DFT results

rhombohedral aluminium carbide (at 2 GPa) was studied in DFT-PBEsol, where its cell volume per atom equals 11.4 Å3/atom. Experimentally, Al4C3 (R-3m) at ambient pressure has a volume of 11.42 Å³/atom (diffraction).